orthorhombic Be$_2$SeS [Cmmm, #65]; TM; calculated band gap 3.05 eV
cubic V$_3$Ta [Fm$\bar{3}$m, #225]; HSE; calculated band gap 0.00 eV
tetragonal Bi$_2$Pd$_4$Zr$_3$As$_2$ [I$\bar{4}$2m, #121]; HSE; calculated band gap 0.56 eV
wurtzite BeO [P63mc], +2% biaxial strain in the (10-10) plane, other dimensions held; MN12-SX; calculated band gap 9.14 eV; vs experiment: unstrained BeO (wurtzite, P63mc): band gap = 10.6 eV